DFT results

HfSiO$_{4}$ in P2, -2.25% [010] uniaxial strain, lateral dimensions fixed by PBEsol (remark: doubtful) → directional harmonic mean hole mass ⟨1/m$_{h}$*⟩⁻¹ 2.574 mₑ
TiSe$_{2}$, 2D sheet by r2SCAN (remark: doubtful) → work function φ 5.43 eV
Sn$_{5}$MgO$_{6}$ in P4mm by HSE06@PBE → computed band gap 0.91 eV
TaNbC$_{2}$ in R$\bar{3}$m, +2% uniaxial deformation along [11$\bar{2}$0] by PBEsol → mean atomic volume 11.1 Å3/atom
Al$_{5}$PAs$_{4}$ in I$\bar{4}$, -4.5% (001) biaxial strain by PET-OMat-S+D3(BJ) (machine-learned potential) → mean atomic volume 21.2 Å3/atom
HfO2 in P42/nmc, at 3 GPa by PET-OMat-S+D3(BJ) (machine-learned potential) (remark: without LO-TO splitting) → highest-frequency Γ mode without LO–TO splitting 678 cm-1 [measured: HfO2 (P21/c) at ambient pressure: highest zone-centre phonon = 773 cm⁻¹ (Raman scattering)]
ZrS$_{2}$, 2D sheet, +2% equibiaxial in-plane strain by PBE → ionisation energy 6.58 eV
NbCo$_{4}$Ni$_{3}$Si$_{4}$ in Pm by PBEsol → crystal density 7.608 g/cm³, average distance from each atom to its closest neighbor 2.316 Å, a 5.027 Å, b lattice parameter 3.653 Å, c 7.352 Å, conventional unit-cell parameter β 94.19 deg